As measured, Bi12GeO20 (I23) has a band gap of 3.25 eV (optical). G₀W₀@PBE gives sillenite-type Bi$_{12}$GeO$_{20}$ (on the r2SCAN structure) a calculated VBM–CBM gap of 3.62 eV.
r2SCAN gives VAgRb$_2$S$_4$ (space group Fddd) an atomization energy per atom of 3.74 eV per atom.
HSE06 predicts that Au$_2$Zr (space group I4/mmm) (remark: in its own antiferromagnetic order) has a net magnetic moment μ of 0.00 μB per atom.
As measured, CdP2 (P43212) has a = 5.29, c = 19.74 Å (tetragonal, ZnP2 type). r2SCANh gives beta-CdP$_2$ an a-axis length of 5.309 angstrom and a c-axis lattice parameter of 19.816 angstrom.
HSE06 gives GdNO$_5$H$_2$ (space group P2$_1$) (on the r2SCAN+rVV10 structure) a calculated smallest valence-to-conduction band separation at the same k-point of 5.60 eV.
r2SCAN gives AgTi$_2$ (space group I4/mmm) an atomic volume of 17.1 A^3/atom.
As measured, FeNdO3 (Pnma) has a = 5.579 Å (polycrystal, 295 K, powder XRD, on the paper's own axes). AM05 gives neodymium orthoferrite (FeNdO$_3$) an a-axis length of 5.627 angstrom, a b-axis length of 7.690 angstrom and a c-axis lattice parameter of 5.386 angstrom.
vdW-DF2 gives LiBaB9O15 (space group R-3c) a ΔE$_f$ of -2.74 eV per atom.